Within DFT-PBE, orthorhombic InGaN₂ [Pmn2₁] is found to have a calculated Eg (direct) of 0.311 eV. Measurements on In0.5Ga0.5N (alloy, wurtzite, P63mc) find a band gap of 1.75 eV (film, 295 K, optical absorption).
Within PBE0@PBE, rhombohedral Cd₅ZnS₆ [R3] (ε_biax = -1% in the (0001) plane) is found to have a calculated Eg (direct) of 2.952 eV.
HfSnO4 [P4/mmm] was studied in GW (G₀W₀@PBE), where its calculated Eg (direct) equals 1.968 eV.
cubic barium difluoride [Fm3̄m] (ε_biax = -3% in the (110) plane) was studied in GW (G₀W₀@PBE), where its calculated Eg (direct) equals 9.597 eV. In experiments on unstrained BaF2 (Fm-3m), the smallest direct gap is 11.0 eV (far-UV reflectance).
LaCuOSe [P4/nmm] was studied in HSEsol, where its calculated Eg (direct) equals 2.666 eV. When LaCuOSe (P4/nmm) is measured, the band gap is 2.8 eV (direct).
InGa2AlO6 [Cm] was studied in mBJ, where its calculated Eg (direct) equals 4.635 eV.
Within GW (G₀W₀@PBE), β-disodium disulfide (at p = 2 GPa) is found to have a calculated Eg (direct) of 2.933 eV.
cubic zinc monosulfide was studied in DFT-PBEsol, where its calculated Eg (direct) equals 2.087 eV. Experimentally, it has a band gap of 3.6 eV (sphalerite, at Γ).
A nanosheet of zirconium disulphide (biaxial strain ε∥ = -0.75%) was studied in DFT-PBEsol, where its calculated Eg (direct) equals 1.615 eV.
Within DFT-HSE06, monoclinic Sc₃InGa₂N₆ [C2] is found to have a calculated Eg (direct) of 2.918 eV.
Within HSE06@PBE, monoclinic LaYTa₂O₈ [P2] ([010]–[100] shear strain: +3%) is found to have a calculated Eg (direct) of 6.092 eV.
Hf2SnGeO8 [Cmmm] (+1.5% biaxial strain in the (010) plane) was studied in mBJ, where its calculated Eg (direct) equals 3.406 eV.